triclinic Cs₄MnAs₂S₈ (010) (space group P-1), terminated by Cs over S, from the bulk band edges by HSE06 hybrid DFT → E_vac − E_CBM 1.84 eV
gamma-InSe (0001), terminated by Se over In, from the bulk band edges by HSE06 hybrid DFT → E_vac − E_CBM 4.55 eV; vs experiment: InSe (layered, R3m): electron affinity = 4.45 eV (few layers)
orthorhombic CaLa₂O₄ (101) (space group Pnma), terminated by LaO over Ca, from the bulk band edges by r2SCAN meta-GGA → E_vac − E_CBM 1.13 eV
Cd4Te3S (space group Pmm2), (010) surface, ending in CdTe over CdTe and CdTe, from the bulk band edges by r²SCAN+rVV10 → E_vac − E_CBM 4.55 eV
orthorhombic AgCrF₇ (010) (space group Pnma), terminated by 2 F over AgCrF₃, from the bulk band edges by HSE06 hybrid DFT → E_vac − E_CBM 7.27 eV
monoclinic CaV₂O₆ (20-1) (space group C2/m), terminated by O over V, from the bulk band edges by r2SCAN meta-GGA → E_vac − E_CBM 5.72 eV
chalcopyrite AgAlS2 (space group I-42d), (101) surface, ending in S over Al, from the bulk band edges by r2SCAN meta-GGA → E_vac − E_CBM 3.95 eV
monoclinic Bi₄CoAl₇O₁₈ (100) (space group P2), terminated by Bi over AlO₄, from the bulk band edges by HSE06 hybrid DFT → E_vac − E_CBM 1.78 eV
zinc-blende CuCl (110), terminated by half a layer of CuCl over CuCl, from the bulk band edges by r2SCAN meta-GGA → E_vac − E_CBM 4.18 eV
trigonal Ca₃SeS₂ (10-10) (space group P-3m1), terminated by half a layer of CaSe over CaS, from the bulk band edges by r2SCAN meta-GGA → E_vac − E_CBM 2.45 eV
orthorhombic BiInTe (100) (space group Pnma), terminated by InTe over Bi, from the bulk band edges by r²SCAN+rVV10 → E_vac − E_CBM 4.56 eV
triclinic BaY₂Si₂O₇F₂ (10-3) (space group P-1), terminated by half a layer of O over half a layer of O and F, from the bulk band edges by r2SCAN meta-GGA → E_vac − E_CBM 1.47 eV
corundum-type Mg₄Ta₂O₉ (10-11) (space group P-3c1), terminated by O (out of 3 O) over Mg (out of Mg₂Ta), O (out of 3 O), 2 O (out of 3 O), MgTa (out of Mg₂Ta), 2 O (out of 3 O) and Mg₂Ta, from the bulk band edges by r2SCAN meta-GGA → E_vac − E_CBM 2.29 eV
EuDyCuS3 (space group Pnma), (100) surface, ending in S over Dy and S, from the bulk band edges by HSE06 hybrid DFT (remark: 4f levels left out) → E_vac − E_CBM 3.82 eV
orthorhombic TlFe₂S₂ (150) (space group Cmcm), terminated by S over TlFe₂, from the bulk band edges by HSE06 hybrid DFT → E_vac − E_CBM 3.52 eV
monoclinic Sr₂YbTaO₆ (010) (space group P2₁/c), terminated by O over O and SrO, from the bulk band edges by r2SCAN meta-GGA → E_vac − E_CBM 4.77 eV